Computed values

Mn2Sb2O5 [#164] (pressurized to 4.5 GPa) was studied in MS2, where its largest spin moment on one atom equals 4.474 μB. In5AlN6 [#8] (+1.5% [100] uniaxial strain) was studied in DFT-PBEsol, where its energy relative to the unstrained cell equals 1.604 meV/atom and its uniaxial stress, positive in tension equals 2.474 GPa. Within LAK, NiAs-type AlAs [P63/mmc] is found to have a density of states within about 0.2 eV of the Fermi level of 0.124 states/eV per atom and an energy relative to the wurtzite structure of 416.2 meV/atom. Pb2SnTiO6 [Pmm2] was studied in MACE-MPA-0 (machine-learned potential), where its lowest optical phonon at the zone centre (negative if imaginary) equals -40.92 cm⁻¹. ThGeS [#139] was studied in DFT-PBEsol, where its energy of formation equals -1.49 eV per atom. ordered ScGa0.5Al0.5 [#65] was studied in DFT-PBE, where its volume equals 19.1 Å³ per atom. ordered ScIn0.5Al0.5O3 [#146] (+1% (0001) biaxial strain) was studied in mBJ (remark: doubtful), where its mean electron mass equals 3.20 electron masses. PtNi3 [C2/m] (+1% uniaxial strain along [010]) was studied in MEAM (force field), where its energy relative to the unstrained cell equals 0.870 meV/atom and its uniaxial stress, positive in tension equals 2.213 GPa. Ru2Cu [#140] was studied in DFT-PBEsol, where its density equals 11.31 g/cm³, its mean distance to the nearest neighbour equals 2.341 Å, its lattice constant a equals 5.933 Å, its lattice constant c equals 4.432 Å and its mean distance from the Ru site to its 5 nearest neighbours equals 2.509 Å. ordered Hg0.5Zn0.5S [#156] ((11-20) biaxial strain, ε∥ = +2%, ε⊥ = 0) was studied in DFT-PBEsol, where its energy relative to the unstrained cell equals 7.985 meV/atom and its mean in-plane stress, positive in tension equals 2.896 GPa. ZrVSi2 [Immm] was studied in vdW-DF-cx (remark: without LO-TO splitting), where its top optical phonon equals 377 cm⁻¹. PtPdTe4 [#10] (+1% (001) biaxial strain) was studied in PET-MAD-S 1.6 (machine-learned potential), where its energy relative to the unstrained cell equals 0.944 meV/atom and its mean in-plane stress, positive in tension equals 0.609 GPa. GaAlNP [#156] was studied in DFT (LDA) (remark: doubtful), where its elastic constant C44 equals 51.30 GPa, its Poisson's ratio (Hill average) equals 0.283, its Vickers hardness (empirical estimate) equals 8.551 GPa, its longitudinal speed of sound in a polycrystal equals 6.953 km/s, its transverse speed of sound in a polycrystal equals 3.826 km/s and its elastic Debye temperature equals 512.5 K. HfVSSe3 [P3m1] was studied in PBE+D3(BJ), where its net moment equals 0.17 μB per atom. HfSnNbSe6 [#156] was studied in r2SCAN+rVV10, where its density of states within about 0.2 eV of the Fermi level equals 0.283 states/eV per atom. Within DFT-PBE, Be3CdS2Te2 [R3m] is found to have a volume of 21.4 Å³ per atom. Cs2CdS2O6 [#166] (pressurized to 3 GPa) was studied in HSE06@PBE, where its theoretical smallest direct gap equals 5.364 eV. rutile SnO2 [#136] was studied in rigid-ion Morse (force field) (remark: without LO-TO splitting), where its top optical phonon equals 857 cm⁻¹. As measured, SnO2 (P42/mnm) has a highest zone-centre phonon of 779.2 cm⁻¹ (rutile, powder, Raman). Y2ScGaN4 [Cm] was studied in HSEsol, where its theoretical band gap equals 1.75 eV. Within DFT-PBEsol, CdCrSeTe [R3m] is found to have an energy of formation of -0.10 eV per atom. Within DFT (LDA), NiPdGe2 [#31] ((001) biaxial strain, ε∥ = -4.5%, ε⊥ = 0) is found to have a density of states within about 0.2 eV of the Fermi level of 0.256 states/eV per atom, an energy relative to the unstrained cell of 74.80 meV/atom and a mean in-plane stress, positive in tension of -21.16 GPa. ordered Cd0.5Hg0.5Se [#160] was studied in SevenNet-l3i5 (machine-learned potential), where its volume equals 30.4 Å³ per atom. Within AM05, ordered YIn0.5Ga0.5O3 [#146] (remark: doubtful) is found to have a hole mass (harmonic mean over directions) of 2.635 m_e. Within DFT-r2SCAN, SrCu2Sb2 [#129] is found to have a volume of 22.5 Å³ per atom.